Simulation summary

Ba$_{3}$P$_{6}$Si$_{4}$ (P2$_{1}$/m), H at an interstitial site (H$_{\mathrm{i}}$) by r2SCAN with HSE06 band edges -> charge-state transition level (+/0) referenced to the VBM 1.07 eV, donor ionization energy (+/0) 0.01 eV
Br$_{4}$Ga$_{2}$Mg (C2/m) by r2SCAN+rVV10 -> exfoliation energy normalised by in-plane area 15.4 meV/Å², per-atom exfoliation energy 79 meV/atom, monolayer ionization energy 6.12 eV, 1L electron affinity 3.24 eV
Te$_{2}$W (P6$_{3}$/mmc) by r2SCAN+rVV10 -> exfoliation energy normalised by in-plane area 23.0 meV/Å², per-atom exfoliation energy 83 meV/atom, monolayer ionization energy 4.88 eV, 1L electron affinity 3.71 eV
O$_{12}$Tm$_{6}$U (R$\bar{3}$), Zr incorporated on the Tm sublattice (Zr$_{\mathrm{Tm}}$), Δμ at the growth limit of lowest defect ΔH$_{f}$ by r2SCAN with HSE06 band edges (remark: further charges may be stable; Its formation energy is below zero at every Fermi level, so either the crystal takes up this defect in bulk, or a competing phase that would limit it isn't listed) -> defect formation energy at the valence band maximum (q = +1) -2.95 eV, defect formation energy at the valence band maximum (q = 0) -0.27 eV
Ba$_{6}$N$_{6}$OOs$_{2}$ (R$\bar{3}$), (0001) facet, Ba$_{3}$OsN$_{3}$ termination above O by DFT-r2SCAN -> work function φ 2.32 eV
Li$_{7}$NbO$_{6}$ (R3), Mg incorporated on the Li sublattice (Mg$_{\mathrm{Li}}$), lattice site 3a (0 0 0), growth environment most favourable for its incorporation by r2SCAN with HSE06 band edges (remark: further charges may be stable; The perfect crystal gains by a distortion that a defect or a carrier set off in another calculation, so it is probably unstable at 0 K, and these numbers are for the undistorted form) -> defect formation energy at the valence band maximum (q = +1) -3.44 eV, defect formation energy at the valence band maximum (q = 0) 0.60 eV
polar orthorhombic HfO$_{2}$, Ru interstitial migration, q=+1, unpaired electrons: 1 by DFT-HSE06 (remark: this method missed its lab check) -> [0 0 1] migration barrier 2.54 eV
AgInSe$_{3}$Zn (Cm), N incorporated on the Se sublattice (N$_{\mathrm{Se}}$), lattice site 2a (0.18 0 0.94), growth environment most favourable for its incorporation by r2SCAN+rVV10 with HSE06 band edges -> defect formation energy at mid-gap 2.79 eV
C15b Cu$_{5}$Zr, (111) facet, 3 Cu termination above Zr by DFT-r2SCAN -> work function φ 4.90 eV
AlPd$_{2}$SbTi$_{2}$ (I$\bar{4}$2d), Sn incorporated on the Sb sublattice (Sn$_{\mathrm{Sb}}$), Δμ at the growth limit of lowest defect ΔH$_{f}$ by r2SCAN with HSE06 band edges -> defect formation energy at the valence band maximum (q = 0) 0.80 eV, defect formation energy at the valence band maximum (q = -1) 0.89 eV
In$_{3}$S$_{6}$Y (P2$_{1}$/m), Mg incorporated on the Y sublattice (Mg$_{\mathrm{Y}}$) by DD-RSH-CAM -> charge-state transition level (+/−) referenced to the VBM 1.10 eV, charge-state transition level (+/−) under the CBM 1.06 eV
Ca$_{2}$MgO$_{3}$ (P$\bar{3}$m1), N incorporated on the O sublattice (N$_{\mathrm{O}}$), 2d (1/3, 2/3, z) with z = 0.85, growth limit where the defect's ΔH$_{f}$ is lowest by r2SCAN with HSE06 band edges -> defect formation energy at mid-gap 1.09 eV
GaO (P4$_{1}$2$_{1}$2), F incorporated on the O sublattice (F$_{\mathrm{O}}$) by DD-RSH-CAM (remark: further charges may be stable) -> charge-state transition level (+/−) referenced to the VBM 4.13 eV, charge-state transition level (+/−) under the CBM 1.97 eV
As$_{2}$GaLiNa$_{2}$ (Cmce), (010) facet, Na termination above As by DFT-r2SCAN -> outward shift δz of outer Na atoms with respect to mid-slab -0.09 Å
orthorhombic YFeO3 (Pnma) by r2SCAN+U -> mean atomic volume 11.3 Å³/atom [experimental value: volume = 11.19 Å³/atom (diffraction)]
AgHg2AlTe4 (I-42m), Hg on Al's site by r2SCAN+rVV10 with HSE06 band edges -> number of unpaired spins in charge state 0 1, number of unpaired spins in charge state -1 0.00